DFT results

With a hybrid's calculation of manganese's light (HSE06 ΔSCF on r²SCAN+U's structure, scaled to measurement), we obtain for BaSrZnWO6 in F-43m an emission energy Eem of Mn²⁺ of 1.417 eV.
With RPBE, we obtain for Zr₄RhAg (001) in P4/mmm (slab: large) a H adsorption energy (RPBE) of -0.696 eV.
Calculations on ZrTiPd in P4/nmm with r²SCAN yield a theoretical band gap Eg of 0.00 eV.
With the study of adsorption in HSE06+D4 (starting from r²SCAN's structures), we obtain for Ga₈As₇N (110) in F4̄3m a HSE06-D4 Ead of O of 0.59 eV.
With r²SCAN, we obtain for magnesium tantalate (211) in Pbcn an ionisation energy of 6.93 eV.
Calculations on the (100) surface of GeSeS in I212121 with band alignment in G0W0 (on r²SCAN's bands) yield a G₀W₀ ionisation potential (IP) of 7.25 eV and a depth of the G0W0 quasiparticle conduction band edge below the vacuum level of 4.09 eV.
With r²SCAN+rVV10, we obtain for NaBi3Se5 in C2/m a K0 of 38 GPa.
With HSEsol, we obtain for Pb₁₁MgSn₄Te₁₆ in Cm a net magnetization of 0.00 μB per atom.
With HSE06, we obtain for Ba₂Cu₂CoO₂S₂ in I4/mmm a theoretical minimum direct band gap of 2.36 eV.
With r²SCAN+rVV10, we obtain for Sc₂OsAu in Fm3̄m a mean atomic volume of 17.5 Å3/atom.
With r²SCAN, we obtain for the (31-1) surface of Sc3Te2S2 in C2/m a surface energy γ of 0.37 J m⁻².
With r²SCAN, we obtain for GdRu₂Si₂ in I4/mmm a K0 of 155 GPa.
Calculations on ordered Ba₀.₂Sr₀.₈O (101̄7) in R3̄m with r²SCAN yield a surface energy γ of 0.66 J m⁻².
Calculations on Zr3CuO in Cmcm with r²SCAN yield a D_calc of 7.14 g/cm^3, an energy above the convex hull of competing phases of 8 meV/atom, an E_coh of 6.04 eV per atom and a density of states at the Fermi level of 0.74 per eV per atom.
Calculations on the (001) surface of LiBa2ScO4 in P4/mmm with r²SCAN+U (remark: may be polar) yield a surface energy γ of 1.06 J m⁻².
With HSE06, we obtain for AlGeTe in R3̄m (carriers: holes) a mh* in the lightest direction (HSE06) of 0.14 m_0, a largest principal hole effective mass (HSE06) of 0.82 m_0, an assured valence-band density of states effective mass at the HSE06 level of 0.41 m_0, a hole Fermi surface complexity factor (HSE06) of 1.5, an assured HSE06 complexity factor for holes of 1.5 and a min[E_VB1(k) − E_VB2(k)] for the top two valence bands near the VBM (HSE06) of 0.33 eV.